{"formula": "Na2TiCl6", "sg": "No. 225", "xc": "HSE", "theoretical band gap [eV]": 3.31}
{"formula": "K3RbNa4Te4", "sg": "P-43m", "xc": "PBE0", "theoretical band gap [eV]": 3.54}
{"formula": "HfTiC2", "sg": "No. 166", "xc": "DFT-LDA", "theoretical band gap [eV]": 0.00}
{"formula": "Fe7Co6Ni", "sg": "No. 10", "case": "(001) in-plane biaxial strain of +1%", "xc": "GGA-PBEsol", "theoretical band gap [eV]": 0.00}
{"formula": "MgB2ZrO6", "sg": "No. 148", "case": "(0001) in-plane biaxial strain of -2.25%", "xc": "GGA-PBE", "theoretical band gap [eV]": 4.39}
{"formula": "In2GaAlO6", "sg": "No. 146", "xc": "HSE06@PBE", "theoretical band gap [eV]": 3.82}
{"formula": "Ge4SSe3", "sg": "No. 6", "lab value": "GeS0.25Se0.75 (alloy, Pnma): band gap = 1.27 eV (nanostructure, diffuse reflectance)", "xc": "GGA-PBE", "theoretical band gap [eV]": 0.76}
{"formula": "InGaSe2", "case": "ultrathin sheet, under an in-plane biaxial strain of +0.75%", "xc": "HSE06+D3(BJ)", "theoretical band gap [eV]": 2.43}
{"formula": "In2PSb", "sg": "R3m", "case": "at 8 GPa", "xc": "GGA-PBEsol", "theoretical band gap [eV]": 0.00}
{"formula": "Si2GeN4", "sg": "No. 11", "case": "[100], [010] shear strain component = +2.4%", "xc": "HSE06@PBE", "theoretical band gap [eV]": 4.96}
{"formula": "MoTi2Al6", "sg": "No. 21", "xc": "SCAN", "theoretical band gap [eV]": 0.00}
{"formula": "zinc-blende MgSe", "sg": "No. 216", "lab value": "band gap = 4.05 eV (zinc blende, 300 K)", "xc": "r²SCAN", "theoretical band gap [eV]": 3.34}